Simulation summary

| crystal | symmetry | case | functional | remark | result | experimental value |
|---|---|---|---|---|---|---|
| LaCuOS | #129 | -1.5% strain applied along the [110] axis | DFT (PBEsol) | - | a 3.915 Å; c 8.432 Å; volumetric mass density 6.439 g/cm3; average nearest-neighbour interatomic distance 2.356 Å; minimum first-shell distance around S 2.378 Å; maximum distance from S to its first-shell neighbors 2.378 Å | unstrained LaCuOS (P4/nmm): a = 3.994, c = 8.521 Å; unstrained LaCuOS (P4/nmm): density = 6.14 g/cm³ (measured density) |
| HfN | #194 | - | WC | doubtful | mean magnitude of the group velocity on the Fermi surface 6.578 10⁵ m/s | - |
| TaWMo₂Te₈ | #156 | - | rev-vdW-DF2 | doubtful | c 28.02 Å | - |
| RuNiSi₂ | #4 | under biaxial strain of +2% in the (001) plane | DFT (PBEsol) | - | maximum distance from Ni to its first-shell neighbors 2.934 Å; out-of-plane strain ε⊥ for the (001) orientation -1.717 % | - |
| ordered In₀.₆Ga₀.₄N | #8 | +1.5% strain applied along the [010] axis | DFT (PBEsol) | - | maximum distance from In to its first-shell neighbors 2.176 Å; avg. transverse strain εT -0.437 % | - |
| AlB5P6 | Cm | +1.6% uniaxial strain along [100] | DFT (PBE) | - | mh* (harmonic average over directions) 0.304 m0; ΔE vs. the undeformed cell 2.854 meV atom⁻¹; uniaxial stress (+ tensile, − compressive) 4.415 GPa | - |
| GaAl₅P₆ | #8 | +3% biaxial strain in (100), no Poisson relaxation | DFT (PBEsol) | - | theoretical Eg (direct) 1.683 eV | - |
| Ru₂IrNi | #156 | - | MS2 | - | density of states N(E) averaged over approximately EF ± 0.2 eV 0.940 states/eV per atom; mean magnitude of the group velocity on the Fermi surface 4.127 10⁵ m/s | - |
| Sc₂Se₂Te | #160 | - | MS2 | doubtful: it includes the strain energy of another functional's geometry | formation enthalpy -1.6 eV/atom | - |
| In₂Al₈P₅Sb₅ | #8 | +4.5% [010] uniaxial strain, lateral dimensions fixed | DFT (PBE) | - | theoretical band gap 0.5 eV | - |
| SrAl₂HfO₆ | #123 | pressurized to 6 GPa | DFT (PBE) | - | theoretical Eg (direct) 2.788 eV | - |
| SbVSe₄ | #194 | under biaxial strain of -2.4% in the (0001) plane | PBE+D3(BJ) | - | magnetic moment per atom 0.1 μ_B/atom | - |
| Mn₂NiSn | #40 | - | LAK | - | DOS at EF 0.753 states/eV per atom; spin polarization P close to the Fermi level -47.07 %; maximum site-projected spin moment 3.645 Bohr magnetons | - |
| Mn₃WP₂As₂ | #6 | under biaxial strain of +1.2% in the (001) plane | DFT-LDA | - | magnetic moment per atom 0.6 μ_B/atom | - |
| Sc₄In₃N₇ | #12 | +2% strain applied along the [010] axis | DFT (PBE) | - | frequency of the lowest Γ-point optical mode (negative values denote imaginary frequencies) 130.2 cm^-1; ⟨ε∞⟩ 9.643; n∞ (orientational average) 3.105 | - |
| cubic BP | - | under biaxial strain of -3% in the (111) plane | GFN1-xTB (tight binding) | - | theoretical Eg (direct) 2.553 eV | BP (F-43m): smallest direct gap = 4.25 eV (film, photo- and electroreflectance) |